Computed values

| compound | symmetry | system | expt. | theory | remark | result |
|---|---|---|---|---|---|---|
| CaF2 | Fm-3m | Mn substituting for Ca, 1 in 8 | - | r2SCAN | - | total spin moment ms of the cell 5 μ_B; maximum local spin moment 4.584 μ_B |
| Sc4PSe2S | P2/m | neutral Se-on-P antisite, 32-atom cell, from the pure elements | - | r2SCAN | - | energy of formation 0.2 eV |
| monoclinic Ga7P3AsSb3 | Cm, No. 8 | neutral Ga monovacancy (site 1 of 7), 42-atom cell, from the pure elements | - | MACE-MPA-0 (machine-learned potential) | - | energy of formation 1.2 eV |
| orthorhombic manganese cobalt boride Mn2CoB2 | Cmmm, No. 65 | Ni substituting for Mn, 12.5% Ni | - | PBEsol+DMFT | - | maximum dynamically screened moment of a d shell in the paramagnetic state 1.456 μ_B; highest instantaneous on-site magnetic moment of the d electrons 2.312 μ_B |
| (11-20)-oriented rhombohedral HgGe2S2 surface | R-3m, No. 166 | 5.4 Å film | - | r2SCAN | - | E_vac − E_VBM 5.3 eV |
| rhombohedral Ge7Si6C3 | R3m, No. 160 | - | - | OFR2 | doubtful: it includes the strain energy of another functional's geometry | heat of formation 0.4 eV atom⁻¹ |
| (010)-oriented orthorhombic chromium palladium arsenide CrPdAs surface | Pnma, No. 62 | 5.7 Å film | - | r2SCAN | - | density of states N(E) averaged over approximately EF ± 0.2 eV 0.620 states/eV per atom; spin polarisation in the vicinity of the Fermi level 4.46 %; maximum local spin moment 3.682 μ_B |
| FeAl | Imma | (001) surface, 8.2 Å film | bulk FeAl (Pm-3m): band gap 0 eV (metallic, no gap) | r2SCAN | - | calculated energy band gap 0.0 eV |
| tetragonal intermetallic Mg5Rh4In | P4/mmm, No. 123 | - | - | BEEF-vdW | doubtful: it includes the strain energy of another functional's geometry | heat of formation -0.4 eV atom⁻¹ |
| Ag4SiO4 | P42/n | Cr substituting for Si, 1 in 4 | - | MGGAC | - | total spin moment ms of the cell 2 μ_B; maximum local spin moment 1.773 μ_B |
| IrRh3 | I4/mmm | - | - | r2SCAN | - | density of states N(E) averaged over approximately EF ± 0.2 eV 1.111 states/eV per atom; mean Fermi speed 5.069 10⁵ m/s |
| (10-10)-oriented trigonal intermetallic La2Ir surface | P-3m1, No. 164 | 10.9 Å film | - | rev-vdW-DF2 | - | density of states N(E) averaged over approximately EF ± 0.2 eV 1.027 states/eV per atom |
| inverse perovskite La3InO | - | - | - | r2SCAN+SOC | - | density of states N(E) averaged over approximately EF ± 0.4 eV 0.667 states/eV per atom |
| CaMgGe | P4/nmm | - | - | r2SCAN+rVV10 | doubtful | hole effective mass (harmonic mean over directions) 0.214 m_0 |
| (010)-oriented orthorhombic cesium potassium bromide CsK2Br3 surface | Immm, No. 71 | 10.3 Å film | - | HSE06 | - | calculated minimum direct band gap 5.367 eV |
| tetragonal intermetallic ScTi4Rh5 | P4/mmm, No. 123 | neutral Ti monovacancy (14-fold site), 40-atom cell | - | PBEsol | - | density of states N(E) averaged over approximately EF ± 0.4 eV 0.950 states/eV per atom |
| (100)-oriented orthorhombic intermetallic V4Pd surface | Fmmm, No. 69 | 9.2 Å film | - | WC | doubtful: it includes the strain energy of another functional's geometry | E_surf 2.7 J/m^2 |
| orthorhombic magnesium silver indium sulfide Mg2AgInS4 | Fmm2, No. 42 | - | - | mTASK | - | calculated energy band gap 3.5 eV |
| tetragonal intermetallic Pt2CuAl | P4/mmm, No. 123 | Ge substituting for Pt, 1 in 16 | - | r2SCAN | - | a 3.929 Å; cell length c 3.584 Å; mean distance between the dopant and its 12 nearest neighbours 2.708 Å; relative change in volume per atom 0.582 % |
| monoclinic SbAsTe3 | C2/m, No. 12 | Si substituting for Sb, 1 in 6 | - | r2SCAN+D3(BJ) | - | ΔE_sub 0.7 eV |
| monoclinic platinum palladium telluride Pt5PdTe12 | C2/m, No. 12 | Se substituting for Te (site 1 of 4), 1 in 24 | - | r2SCAN+D3(BJ) | - | density of states N(E) averaged over approximately EF ± 0.4 eV 0.351 states/eV per atom |
| tetragonal intermetallic ScZr4In5 | P4/mmm, No. 123 | - | - | vdW-DF3-opt2 | doubtful: it includes the strain energy of another functional's geometry | heat of formation -0.4 eV atom⁻¹ |
| CaMg2P2O8 | P-3 | - | - | AM05 | - | CBM effective mass 0.49 m_0 |
| (100)-oriented tetragonal potassium calcium arsenide KCaAs surface | P4/nmm, No. 129 | 12.7 Å film | - | LDA | - | electron affinity 2.9 eV |